Simulation summary

Task: estimate the PW91 result for orthorhombic Al<sub>4</sub>CuRh (No. 65).
Answer: calculated band gap 0.00 eV

Q: What does PBE+D3(BJ) give for HfSnSSe3 (P3m1) (-3% biaxial strain in the (0001) plane)?
A: The lattice parameter a is 3.630 Å, the c lattice constant is 12.25 Å, the ρ<sub>calc</sub> is 6.727 g/cm3, the mean nearest-neighbour (NN) spacing is 2.624 Å, the shortest S–X distance (X in the first shell) is 2.529 Å and the longest S bond length in the first coordination shell is 2.529 Å.

Q: What does MACE-MPA-0 (machine-learned potential) give for TaNb5N6 (P3m1) (remark: without LO-TO splitting)?
A: The top zone-centre optical mode is 526 cm-1.

Task: estimate the MACE-MPA-0 (machine-learned potential) result for rhombohedral VNb<sub>2</sub>HfC<sub>4</sub> (No. 160) (biaxially strained by +1% in the (0001) plane, cell otherwise fixed).
Answer: strain-induced change in total energy 4.675 meV atom⁻¹ and average in-plane normal stress (+ tensile, − compressive) 6.599 GPa

Task: estimate the B3LYP result for tetragonal Mg<sub>2</sub>SrN<sub>2</sub> (No. 99) (uniaxial [100] strain of -1.5%).
Answer: calculated band gap 2.69 eV

Q: What does PBEsol give for monoclinic ordered PdGe<sub>0.5</sub>Si<sub>0.5</sub> (No. 4) (biaxially strained by +3% in the (100) plane, cell otherwise fixed)?
A: The electronic DOS in a window of about ±0.2 eV centered on the Fermi energy is 0.298 states/eV per atom and the average in-plane normal stress (+ tensile, − compressive) is 7.250 GPa.

Task: estimate the PBEsol result for TaNbN2 (Pc) (remark: doubtful).
Answer: electron band mass 0.55 m_e

Q: What does PBEsol give for InP (-4.5% (001) biaxial strain) (remark: without LO-TO splitting)?
A: The top zone-centre optical mode is 320 cm-1.
Experimentally, InP (F-43m) has a highest zone-centre phonon of 304 cm⁻¹ (at room temperature, by Raman scattering, on a single crystal).

Task: estimate the rigid-ion Morse (force field) result for trigonal ordered Mg<sub>0.5</sub>Zn<sub>0.5</sub>O (No. 156) (P3m1-ordered, unlike-pair fraction 33%).
Answer: volume 11.8 Å^3/atom

Q: What does revTPSS give for LiBiSe3 (R-3c) (remark: doubtful: it includes the strain energy of another functional's geometry)?
A: The heat of formation is -0.28 eV atom⁻¹.

Q: What does LDA give for trigonal VMoS<sub>3</sub>Te (No. 156) (remark: doubtful: it includes the strain energy of another functional's geometry)?
A: The heat of formation is -0.84 eV atom⁻¹.

Task: estimate the LDA result for rhombohedral B<sub>2</sub>NP (No. 160) (-1% (0001) biaxial strain).
Answer: relative change in the (0001) interplanar spacing 0.298 %